First-principles data

According to PBE, alpha-Sn (Fd-3m) has a mean atomic volume of 37 Å³/atom. As measured, it has a volume of 34.19 Å³/atom (diffraction). According to PBE, the (11-20) surface of TiMoN2 (P-6m2) (5.8 Å film) has a specific surface energy of 2.1 J/m². According to PBE, a Bi-for-Se substitution (Bi_{Se}) in Al1 Cu2 Ga1 Se4 (No. 82) (on 1 of 16 sublattice sites) has a substitution energy E_sub of 2.2 eV. According to PBE, Ba2ZrTiO6 (Fm-3m) has a calculated density of 6.054 g/cc, a mean nearest-neighbor separation of 2.195 Å, a lattice constant a of 8.239 Å, an average distance d_avg from Zr to the 6 nearest atoms of 2.120 Å and an average distance d_avg from Ti to the 6 nearest atoms of 2.000 Å. At the r2SCAN level, a P-for-C substitution (P_{C}) (site 2 of 3) in C6 Ge5 Si1 (No. 157) (on 1 of 18 sublattice sites) shows a lattice constant a of 5.613 Å, a length of lattice vector c of 5.298 Å, an average distance from the dopant site to its 4 nearest neighbors of 2.229 Å and a change in cell volume per atom of 3.449 %. According to revPBE, Hf1 O6 Pb2 Ti1 (No. 38) has a computed E_gap of 2.3 eV. According to PBEsol, the (001) surface of LiNiO2 (I41/amd) (4.2 Å film) has a work function φ of 5.5 eV. According to r2SCAN, the (001) surface plane of Ga1 In1 S3 (No. 12) (thickness t = 14.0 Å) has a mean nearest-neighbor separation of 2.343 Å, a separation of the film's two opposite outermost atomic planes of 13.30 Å and a smallest interatomic separation of 2.263 Å. At the LDA level, the (112̄0) surface plane of Br1 Cl3 Mg2 (No. 187) (thickness t = 4.3 Å) shows an IP of 7.0 eV. According to PBE, a 2D sheet of cobalt iodide has a lattice constant a of 4.030 Å, a mean nearest-neighbor separation of 2.791 Å, a separation of the outermost nuclei along the surface normal of 3.079 Å and an average distance d_avg from I to the 3 nearest atoms of 2.791 Å. According to PBEsol, a Zr-for-Sc substitution (Zr_{Sc}) in B4 Sc1 Ta1 (No. 47) (on 1 of 4 sublattice sites) has a lattice constant a of 3.092 Å, a b-axis lattice constant of 3.367 Å, a length of lattice vector c of 5.368 Å, an average distance from the dopant site to its 12 nearest neighbors of 2.472 Å and a change in cell volume per atom of 0.731 %. At the EAM (force field) level, Cu1 Ni3 (No. 221) shows a mean atomic volume of 11 Å³/atom. At the LDA level, the (100) surface of GaSb (I-4m2) (10.9 Å film) shows a computed E_gap of 0.0 eV. In the lab, bulk GaSb (F-43m) shows a band gap of 0.73 eV (298 K). According to PBE, Co1 Fe1 Ni1 (No. 107) has a mean atomic volume of 11 Å³/atom. At the PBEsol level, the (112̄0) surface plane of C1 Ca1 F1 K1 O3 (No. 187) (thickness t = 10.2 Å) shows an IP of 5.8 eV. According to PBEsol, the (112̄0) surface plane of O3-LiMoO₂ (thickness t = 4.1 Å) has a mean nearest-neighbor separation of 2.002 Å, a separation of the film's two opposite outermost atomic planes of 2.824 Å and a smallest interatomic separation of 1.977 Å. According to PBE, Be9 Ga2 Mg1 (No. 189) has an electronic density of states near the Fermi level (within about 0.4 eV) of 0.174 states/eV per atom. At the EAM (force field) level, the (010) surface plane of Mo2 Ti1 (No. 69) (thickness t = 11.4 Å) shows a specific surface energy of 1.9 J/m². At the PBE+D3(BJ) level, a 2D sheet of Sb4 Se3 Te3 (No. 12) (2 layers thick) shows a cleavage energy E_cl of 0.4 J/m². At the r2SCAN level, a N-for-C substitution (N_{C}) (next to 5 Hf and 1 Ti) in C3 Hf2 Ti1 (No. 139) (on 1 of 15 sublattice sites) shows a lattice constant a of 3.217 Å, a length of lattice vector c of 13.61 Å, an average distance from the dopant site to its 6 nearest neighbors of 2.284 Å and a change in cell volume per atom of -0.428 %. According to PBE, the (112̄0) surface plane of C2 Mo1 Si1 (No. 156) (thickness t = 7.8 Å) has a mean nearest-neighbor separation of 1.897 Å, a separation of the film's two opposite outermost atomic planes of 6.482 Å and a smallest interatomic separation of 1.812 Å. At the SevenNet-l3i5 (machine-learned potential) level, δ-titanium mononitride shows a mean atomic volume of 10 Å³/atom. Experiment gives TiN (Fm-3m) a volume of 9.51 Å³/atom (diffraction). According to r2SCAN, Cd1 O3 Zn2 (No. 146) has a lattice constant a of 5.819 Å and a length of lattice vector c of 16.28 Å. According to PBE, the (101) surface of CuAl2-type CrSb2 (I4/mcm) (10.8 Å film) has a net spin moment of 0.7 μB per atom. At the PBE+D3(BJ) level, a neutral Zr vacancy (V_{Zr}) in Se4 Sn1 Zr1 (No. 12) (36-atom simulation cell, with respect to the elemental phases) shows a ΔE_f of 7.1 eV. At the r2SCAN+rVV10 level, a sheet of PbBr2 (Cmce) (1 layer) shows a mean nearest-neighbor separation of 3.045 Å, a separation of the outermost nuclei along the surface normal of 3.379 Å and a lattice constant a of 4.388 Å. At the PBEsol level, a (110) slab of N2 Sc1 Y1 (~10 Å slab cut parallel to {100} of the cubic parent structure, with Ga occupying the outermost Y sites) shows an electron affinity χ of 4.6 eV. According to rSCAN, the (10-10) surface of K2ClBr (R-3m) (7.6 Å film) has an electron affinity χ of 2.0 eV. According to PBE, antiperovskite Sr₃PbO has a mean atomic volume of 28 Å³/atom. Experimentally, it has a volume of 27.32 Å³/atom (diffraction). According to r2SCAN, Ga substituting for Si in PdSi (P213) (1 in 16) has an electronic density of states near the Fermi level (within about 0.4 eV) of 0.346 states/eV per atom. According to PET-OMAD-S (machine-learned potential), Sn3PbGe2Si2 (Fmm2) has a ΔH_f of 0.2 eV atom⁻¹. According to PBE, a Hg-for-Ga substitution (Hg_{Ga}) (site 3 of 5) in Al1 As2 Ga5 P4 (No. 156) (on 1 of 15 sublattice sites) has a computed energy gap between occupied and unoccupied states of 0.000 eV.